HfNbC2 (space group P4/mmm) by LDA -> bulk modulus 304 GPa
ScCo6AsP3 (space group P-6m2) by MACE-MPA-0 (machine-learned potential) -> bulk modulus 197 GPa
anti-NiAs-type NbN, starting prototype: NiAs by PET-MAD-S 1.6 (machine-learned potential) -> bulk modulus 276 GPa [experiment: NbN (hexagonal epsilon-NbN, P63/mmc): bulk modulus = 360 GPa (powder, synchrotron XRD in diamond-anvil cell)]
MnFeCo$_2$Ni$_4$ (space group Pmm2, orthorhombic) by MACE-MPA-0 (machine-learned potential) -> bulk modulus 179 GPa
1T-PtSe$_2$ by PBE+D3(BJ) -> bulk modulus 70 GPa
Hf$_3$Ge (space group Pm$\bar{3}$n, cubic), lattice fixed to that of Nb$_3$Ge by PET-OMat-S (machine-learned potential) -> bulk modulus 197 GPa
In$_3$Al$_2$N$_4$Sb (space group Cm, monoclinic) by PET-OMAD-S (machine-learned potential) -> bulk modulus 114 GPa
Cd$_2$SeTe (space group P4/mmm, tetragonal), at a pressure of 1.5 GPa by PBEsol -> bulk modulus 70 GPa
Au$_2$In$_3$Al (space group Cmmm, orthorhombic) by PET-OMat-S (machine-learned potential) -> bulk modulus 66 GPa
B2 MgAu (space group Pm$\bar{3}$m, cubic) by PBE -> bulk modulus 83 GPa
B2 TiRu (space group Pm-3m) by PBE -> bulk modulus 218 GPa
rock-salt AgBr (space group Fm-3m), started as rocksalt by PBEsol -> bulk modulus 52 GPa [experiment: bulk modulus = 40.6 GPa]
CaBi$_2$Pb (space group P4/mmm, tetragonal) by PET-OMat-S (machine-learned potential) -> bulk modulus 38 GPa
CdZn$_3$O$_4$ (space group Cm, monoclinic) by MACE-MPA-0 (machine-learned potential) -> bulk modulus 113 GPa
SnSi$_5$C$_6$ (space group P31m, trigonal) by GFN1-xTB (tight binding) -> bulk modulus 193 GPa
PdNiGeSi (space group Pm, monoclinic) by MACE-MPA-0 (machine-learned potential) -> bulk modulus 136 GPa